First-principles data

* AgAlSe2 (silver aluminum selenide) (R-3m): r2SCAN bulk modulus B0 62 GPa
* CaY2Ni4Al2 intermetallic (C2/m): r2SCAN C_abs/V of a small sphere in water (400–700 nm) 20 μm²/μm³, C_abs/V of a small sphere in water (700–1350 nm) 5.8 μm²/μm³
* Li2Sr6Cr2ON8 (P-1): r2SCAN hole effective mass along a direction 8° from [1−10] 1.5 m₀, hole effective mass along a direction 14° from [011] 4.6 m₀, hole effective mass along a direction 7° from [11−1] 7.9 m₀
* ordered Hf0.5Ti0.5PdSn (Pm): r2SCAN n(Hf 5d) per atom summed over filled states 2.9, hafnium 5d band centre (filled states only, valence band top at zero) -2.35 eV, n(Ti 3d) per atom summed over filled states 2.7, titanium 3d band centre (filled states only, valence band top at zero) -1.56 eV, n(Pd 4d) per atom summed over filled states 9.2, palladium 4d band centre (filled states only, valence band top at zero) -4.07 eV
* Ba2Sr6MnTi7O22 (Cmm2): r²SCAN+U net spin moment 0.00 μ_B/atom
* AgMgP2O7 (C2): r²SCAN shifted to the HSE06 gap theoretical offset of the absorption onset above the band gap 0.04 eV, lowest photon energy with direct absorption coefficient α_dir ≥ 10 μm⁻¹ 2.26 eV, direct absorption coefficient at 589 nm 0.00 per μm, maximum theoretical PV efficiency for a 0.5-micrometer-thick absorber (direct absorption only) 16.8 %
* CaScMg2 intermetallic (P4/mmm): r2SCAN (ρλ)_max (worst transport axis) 17.9 ×10⁻¹⁶ Ω m², spin polarization of the current -17 %
* K3Mg2Br7 (potassium magnesium bromide) (Cmmm): r2SCAN r2SCAN gap without SOC 4.11 eV
* Cs2Cu3HfF12 (cesium copper hafnium fluoride) (R-3m): r2SCAN electron band mass 3.70 m₀
* Sr2LuBiO6 (P21/c): r2SCAN elastic stiffness C11 221 GPa, elastic stiffness C12 102 GPa, elastic stiffness C13 83.7 GPa, elastic stiffness C22 226 GPa, elastic stiffness C23 76.1 GPa, elastic stiffness C33 243 GPa
* Pd13Tl9 intermetallic (P-3m1): r2SCAN optical dielectric constant (real part, 633 nm) -8.1, absorptive part ε2 of the complex permittivity for 633 nm light 17
* Sm2Zn(SO4)2(TeO3)2 (P-1): r2SCAN hole effective mass at 2 degrees from the crystallographic a direction 1.9 m₀, effective hole mass along a direction tilted 16° from the c axis 46 m₀
* Sc3Ru4Sn intermetallic (R-3m): r2SCAN Vzz at the Sn nucleus -2.01 ×10²¹ V/m², quadrupole asymmetry parameter for tin 0.00
* CsHg5Br11 (C2/m): r²SCAN+rVV10 convex hull distance ΔE_hull 0.0 meV per atom, cohesive energy 1.96 eV atom⁻¹, volumetric mass density 6.11 g/cm³, ΔEf with SOC -0.730 eV atom⁻¹
* CsRbMoSe4 (cesium rubidium molybdenum selenide) (P2_1/m): r²SCAN+rVV10 shifted to the HSE06 gap n at 589 nm along the indicatrix axis 13° from the crystallographic c axis 3.04, index of refraction along b at a wavelength of 589 nm 3.32, refractive index at 589 nm in a direction 32° from the a axis 3.54
* Ge2B2O5 (P1): r²SCAN shifted to the HSE06 gap refractive index n at 32° from [010] (λ = 589 nm) 1.93, n at 589 nm along the indicatrix axis 39° from the crystallographic c axis 1.95, refractive index at 589 nm in a direction 52° from the a axis 1.96
* Nb3Mo13 intermetallic (Pm-3m): r2SCAN Im ε_inter at ħω = 3 eV 22, Im ε_inter at ħω = 5 eV 21
* PdPtZn intermetallic (Cmcm): r2SCAN C_abs/V of a small sphere in water (400–700 nm) 21 μm²/μm³, C_abs/V of a small sphere in water (700–1350 nm) 5.2 μm²/μm³
* ordered YNbGe0.5Si0.5 (P4mm): r2SCAN ⟨q_Bader⟩(Y) 1.51 e, ⟨q_Bader⟩(Nb) 0.43 e, ⟨q_Bader⟩(Ge) -1.92 e, ⟨q_Bader⟩(Si) -1.96 e
* Mg4PdPt15 intermetallic (P4/mmm): r2SCAN Im ε_inter at ħω = 0.5 eV 90, Im ε_inter at ħω = 0.75 eV 82, Im ε_inter at ħω = 1 eV 58, Im ε_inter at ħω = 1.25 eV 39, Im ε_inter at ħω = 1.5 eV 32, Im ε_inter at ħω = 2 eV 21
* Na4Fe2(PO4)3 (R-3c): r²SCAN+U cell volume per atom 11.7 Å^3/atom [experiment: volume 11.73 Å³/atom (293 K, diffraction)]
* ordered Zr0.25Ti0.75As (P3m1): r2SCAN optical dielectric constant (real part, 633 nm) 1.9, absorptive part ε2 of the complex permittivity for 633 nm light 16
* Ca5Sb3 (P63/mcm): r²SCAN+rVV10 (ρλ)_max (worst transport axis) 598 ×10⁻¹⁶ Ω m², spin polarization of the current 17 %
* C12H11Cl3N3Ru (P-1): r²SCAN+rVV10 μ_Ru 0.60 Bohr magnetons
* PaS2Br2 (C2/m): r²SCAN+rVV10 cell volume per atom 29.6 Å^3/atom
* MoMn4Zn intermetallic (F-43m): r2SCAN CIELAB lightness L* 84, CIELAB a* -1, CIE b* 4, chroma C* 4
* K2PdBr5 (potassium palladium bromide) (I4mm): r²SCAN+rVV10 net spin moment 0.00 μ_B/atom
* HfZr2NiIr2Al3 (Amm2): r2SCAN λ_dip (reflectance) 600 nm, reflectance at the local minimum of the reflection spectrum 52 %
* Y3Ir7Ga2 (R-3m): r2SCAN Im ε_inter at ħω = 0.5 eV 81, Im ε_inter at ħω = 0.75 eV 58, Im ε_inter at ħω = 1 eV 45, Im ε_inter at ħω = 1.25 eV 44, Im ε_inter at ħω = 1.5 eV 47, Im ε_inter at ħω = 2 eV 26
* Sr2IrAu3Ga4 intermetallic (P-4m2): r2SCAN G-modulus 24.5 GPa, modulus of elasticity in tension 66.9 GPa, transverse contraction ratio 0.36, volumetric mass density 10 g/cm³, bulk modulus under hydrostatic loading 80.8 GPa, universal anisotropy index A^U 2.2
* MnIn2Se3S (P1): r²SCAN+rVV10 modulus of the sulfur nuclear quadrupole coupling e²Qq/h 15.1 MHz, highest pure quadrupole resonance frequency of sulfur 8.01 MHz
* InPuCl4 (C2/c): r²SCAN+U μ_0M_s 0.30 T